Formula, Space group, Case, Method, Result, lab value
Co3S4, Fd-3m, +2% biaxial strain in the (001) plane, PET-MAD-S 1.6 (machine-learned potential), E_strain 8.260 meV/atom; mean in-plane stress (negative in compression) 4.490 GPa, -
hexagonal WMoS₂Se₂, "P6̄m2, hexagonal", "under biaxial strain of +1% in the (0001) plane, other dimensions fixed", r²SCAN+D3(BJ), theoretical lowest direct bandgap 0.536 eV, "WMoS2Se2 (alloy, P63/mmc): optical gap = 1.74 eV (nanostructure, UV-Vis absorbance)"